Fe1 Mn3 Sb4 (P2/m)
functional: SevenNet-l3i5 (machine-learned potential)
shear modulus (Hill average): 32.92 GPa
Young's modulus (Hill average): 79.58 GPa
Poisson's ratio (Hill average): 0.209
longitudinal speed of sound in a polycrystal: 3.432 km/s
transverse speed of sound in a polycrystal: 2.082 km/s
elastic Debye temperature: 255.2 K

Mg1 O4 Sn1 Zn1 (Imma)
functional: SevenNet-l3i5 (machine-learned potential)
shear modulus (Hill average): 51.74 GPa
Young's modulus (Hill average): 138.1 GPa

Co1 Fe1 Pd1 Rh1 (Pmmm)
functional: PET-OMat-S (machine-learned potential)
shear modulus (Hill average): 80.79 GPa
Young's modulus (Hill average): 205.1 GPa
Poisson's ratio (Hill average): 0.269
longitudinal speed of sound in a polycrystal: 5.027 km/s
transverse speed of sound in a polycrystal: 2.825 km/s
elastic Debye temperature: 395.1 K

RbAu (Pm-3m)
functional: PBE
shear modulus (Hill average): 7.47 GPa
Young's modulus (Hill average): 18.04 GPa
elastic constant C11: 16.76 GPa
elastic constant C12: 7.04 GPa
elastic constant C44: 9.97 GPa

ordered InP0.125As0.875 (I-42m)
functional: MACE-MPA-0+D3(BJ) (machine-learned potential)
shear modulus (Hill average): 21.43 GPa
Young's modulus (Hill average): 57.46 GPa
elastic constant C11: 75.43 GPa
elastic constant C12: 52.48 GPa
elastic constant C13: 52.44 GPa
elastic constant C33: 75.01 GPa

N6 Nb4 V1 Zr1 (P3m1)
functional: PET-OMat-S (machine-learned potential)
shear modulus (Hill average): 89.04 GPa
Young's modulus (Hill average): 238.7 GPa
elastic constant C11: 337.2 GPa
elastic constant C12: 186.3 GPa
elastic constant C13: 211.5 GPa
elastic constant C33: 353.5 GPa

Al2 As5 B1 Ga1 In1 (R3m)
functional: PET-OMAD-S (machine-learned potential)
shear modulus (Hill average): 35.29 GPa
Young's modulus (Hill average): 90.52 GPa
elastic constant C11: 114.7 GPa
elastic constant C12: 46.45 GPa
elastic constant C13: 37.68 GPa
elastic constant C33: 154.3 GPa

Ga1 Sb1
functional: PBEsol
shear modulus (Hill average): 30.70 GPa
Young's modulus (Hill average): 76.81 GPa
elastic constant C11: 80.61 GPa
elastic constant C12: 36.79 GPa
elastic constant C44: 38.48 GPa
Poisson's ratio (Hill average): 0.251
experimental value: shear modulus = 34 GPa (polycrystal, 298 K), Young's modulus = 88 GPa (zincblende, isotropic polycrystal average), C11 = 89.7 GPa (single crystal, 298 K, adiabatic), C12 = 40.33 GPa (298 K, ultrasonic wave velocities), C44 = 43.4 GPa, Poisson's ratio = 0.3 (sphalerite)

Ge1 Mg2 S4 Zn1 (P4mm)
functional: PET-OMAD-S (machine-learned potential)
shear modulus (Hill average): 47.02 GPa
Young's modulus (Hill average): 116.5 GPa
elastic constant C11: 135.9 GPa
elastic constant C12: 49.59 GPa
elastic constant C13: 38.07 GPa
elastic constant C33: 146.3 GPa

Ca1 Si2 (P4332)
functional: PBE
shear modulus (Hill average): 20.05 GPa
Young's modulus (Hill average): 54.38 GPa
elastic constant C11: 74.08 GPa
elastic constant C12: 57.24 GPa
elastic constant C44: 35.39 GPa
Poisson's ratio (Hill average): 0.356

Bi1 Hf2 K1 O6 (P4/mmm)
functional: MACE-MPA-0 (machine-learned potential)
shear modulus (Hill average): 64.68 GPa
Young's modulus (Hill average): 171.8 GPa
elastic constant C11: 289.3 GPa
elastic constant C12: 88.78 GPa
elastic constant C13: 103.0 GPa
elastic constant C33: 341.0 GPa

Al3 As1 Ga3 N5 (Cm)
functional: PET-OMAD-S (machine-learned potential)
shear modulus (Hill average): 79.43 GPa
Young's modulus (Hill average): 202.3 GPa

N3 Nb1 Ta2 (P-6)
functional: PET-OMat-S (machine-learned potential)
shear modulus (Hill average): 173.8 GPa
Young's modulus (Hill average): 436.8 GPa
elastic constant C11: 500.8 GPa
elastic constant C12: 214.7 GPa
elastic constant C13: 159.9 GPa
elastic constant C33: 622.7 GPa

Al2 N1 P1 (P-4m2), in the Ga2PN lattice
functional: MACE-MPA-0 (machine-learned potential)
shear modulus (Hill average): 46.92 GPa
Young's modulus (Hill average): 118.6 GPa
elastic constant C11: 126.7 GPa
elastic constant C12: 40.51 GPa
elastic constant C13: 72.71 GPa
elastic constant C33: 141.1 GPa

ordered Cd0.25Zn0.75Se (P3m1)
functional: PBE
shear modulus (Hill average): 22.27 GPa
Young's modulus (Hill average): 58.54 GPa
elastic constant C11: 82.12 GPa
elastic constant C12: 39.18 GPa
elastic constant C13: 32.32 GPa

Co3PdFe2 (P3m1)
functional: MACE-MPA-0 (machine-learned potential)
shear modulus (Hill average): 61.29 GPa
Young's modulus (Hill average): 164.5 GPa
elastic constant C11: 304.5 GPa
elastic constant C12: 134.7 GPa
elastic constant C13: 99.83 GPa
elastic constant C33: 290.1 GPa